Calculated properties

Formula & Space group & System & Theory & Remark & Result & expt. \\
\hline
orthorhombic NiNbTa & #46 & - & HSE & - & longitudinal wave speed cL in a polycrystal 5.231 km s⁻¹; transverse acoustic velocity vT in polycrystalline form 2.571 km s⁻¹; θD from elastic constants 345.2 K & - \\
tetragonal RuBaAs & #129 & - & GGA-PBEsol & - & mean density of states in a window of roughly ±0.2 eV centred on EF 0.776 states/eV per atom; G_VRH 19.95 GPa; Hill Young's modulus EH 49.10 GPa; single-crystal elastic constant C11 106.4 GPa; single-crystal elastic constant C12 24.58 GPa; single-crystal elastic constant C13 12.96 GPa & - \\
orthorhombic GaAl3C2O2 & #42 & +1.6% axial strain along [010] at fixed cross-section & r²SCAN & - & frequency of the lowest Γ-point optical mode (negative values denote imaginary frequencies) 150.1 1/cm; one-third of the trace of the high-frequency dielectric tensor 5.261; directionally averaged long-wavelength refractive index 2.294 & - \\
triclinic Rb2SeSO5 & #1 & - & r²SCAN & doubtful: two programs disagree under PBEsol & effective mass of electrons 3.94 m₀ & - \\
trigonal Al3PAs2 & #156 & under biaxial strain of +2.4% in the (0001) plane, other dimensions fixed & r²SCAN & - & calculated electronic band gap 1.8 eV & - \\
tetragonal In2Cu2PtPdZr2 & #115 & - & r²SCAN & - & formation enthalpy -0.6 eV per atom & - \\
cubic Au3Al & #221 & - & EAM (force field) & without LO-TO splitting & top zone-centre optical mode 213 1/cm & - \\
cubic SnHf3O8 & #215 & - & PET-OMAD-S (machine-learned potential) & without LO-TO splitting & top zone-centre optical mode 709 1/cm & - \\
monoclinic InAlGa4As2Sb4 & #5 & - & PET-OMAD-S (machine-learned potential) & - & G_VRH 27.35 GPa; Hill Young's modulus EH 69.72 GPa; max. Γ phonon freq. (computed cell) 324.8 1/cm; enthalpy of mixing ΔH_mix from the Imm2 end members Ga2AlAsSb2 and Ga2InAsSb2 -0.098 meV per atom; ν_VRH 0.275; HV (empirical estimate) 4.130 GPa & - \\
Ag2CuVTe4 & P-42m & - & GGA-PBEsol & doubtful & static k value 12 & - \\
tetragonal germanium dioxide & - & uniaxial strain ε = +1.6% along [001] & HSE & - & calculated direct band gap 3.506 eV & unstrained GeO2 (rutile, P42/mnm): band gap 4.68 eV \\
CdSnPAs & Cc & - & GGA-PBEsol & - & θD from elastic constants 250.1 K & - \\
tetragonal ZrHfN2 & #141 & - & SevenNet-0 (machine-learned potential) & - & formation enthalpy -1.8 eV per atom & - \\
tetragonal Ga2Ti6C & #123 & - & HISS & - & mean density of states in a window of roughly ±0.2 eV centred on EF 0.580 states/eV per atom & - \\
monoclinic NbHf & #11 & - & r²SCAN & doubtful & λep 2.281; 300 K electron mean free path 1.038 nm & - \\
L12 MnNi3 & - & at the lattice parameters of Ni3Pd & GGA-PBEsol & - & calculated electronic band gap 0.0 eV & unstrained MnNi3 (ordered fcc, Pm-3m): band gap 0 eV (metallic, no gap) \\
W2Co3Al & Cmmm & -1.2% biaxial strain in the (001) plane & TM & - & mean density of states in a window of roughly ±0.2 eV centred on EF 0.745 states/eV per atom & - \\
CuGe2Te3 & Imm2 & - & PET-OMat-S (machine-learned potential) & - & frequency of the lowest Γ-point optical mode (negative values denote imaginary frequencies) 62.61 1/cm & - \\
D022 Pd3Ta & - & - & r²SCAN & - & mean density of states in a window of roughly ±0.2 eV centred on EF 0.338 states/eV per atom; average electron speed at the Fermi level 5.606 10⁵ m/s & - \\
Ag (silver) & - & biaxial ε∥ = +1.5%, (110) plane & r²SCAN & - & mean density of states in a window of roughly ±0.2 eV centred on EF 0.260 states/eV per atom; average electron speed at the Fermi level 14.66 10⁵ m/s; directionally averaged bare plasma frequency 9.276 eV; orientation-averaged ρλ product 8.591 10⁻¹⁶ Ω m²; energy relative to the unstrained structure 3.275 meV per atom; average of the two in-plane principal stresses (tension taken as positive) 2.235 GPa & unstrained Ag (Fm-3m): plasma energy 9.01 eV (Drude fit by eye to infrared optical constants) \\
orthorhombic Co2LuGe2 & #69 & - & optPBE-vdW & - & cell volume per atom 16 A^3/atom & - \\
rhombohedral Cd3MgSSe3 & #160 & - & TASK & - & effective mass of electrons 0.20 m₀ & - \\
cubic PdGe (palladium monogermanide) & #198 & at the lattice parameters of NiGe & r²SCAN & - & avg. NN distance rNN 2.492 angstrom; mean bond length between the Pd site and its 13 nearest neighbours 2.678 angstrom & - \\
trigonal Zn2CaAs2 & #164 & - & DFT-LDA & - & cell volume per atom 20 A^3/atom & volume 21.03 Å³/atom (diffraction) \\
monoclinic WP4 & #15 & - & r²SCAN & - & cell volume per atom 16 A^3/atom & - \\
orthorhombic Ga2NSb & #26 & +2.4% axial strain along [100] at fixed cross-section & GGA-PBEsol & - & frequency of the lowest Γ-point optical mode (negative values denote imaginary frequencies) 39.86 1/cm & - \\
kesterite-type CZTS & - & biaxial ε∥ = +3.6%, (001) plane & PET-OMAD-S (machine-learned potential) & without LO-TO splitting & top zone-centre optical mode 320 1/cm & unstrained Cu2ZnSnS4 (I-4): highest zone-centre phonon 352 cm⁻¹ (single crystal, polarised Raman scattering) \\
LaAu4Sb & F-43m & - & PET-OMat-S (machine-learned potential) & - & G_VRH 7.32 GPa; Hill Young's modulus EH 21.42 GPa; single-crystal elastic constant C11 100.7 GPa; single-crystal elastic constant C12 92.43 GPa; single-crystal elastic constant C44 10.74 GPa; ν_VRH 0.463 & - \\
monoclinic Pb2O3 (lead sesquioxide) & #14 & - & r²SCAN & - & cell volume per atom 16 A^3/atom & volume 15.28 Å³/atom (diffraction) \\
orthorhombic GaInCu2Se2S2 & #42 & -2.25% axial strain along [010] at fixed cross-section & r²SCAN & - & energy relative to the unstrained structure 4.544 meV per atom; uniaxial stress (tension positive) -3.072 GPa & - \\
Si3Ni2 & I4/mmm & - & GGA-PBEsol & - & θD from elastic constants 476.4 K & - \\
CaZn2GaSi & I4mm & - & LDA (VWN) & - & mean density of states in a window of roughly ±0.2 eV centred on EF 0.207 states/eV per atom & - \\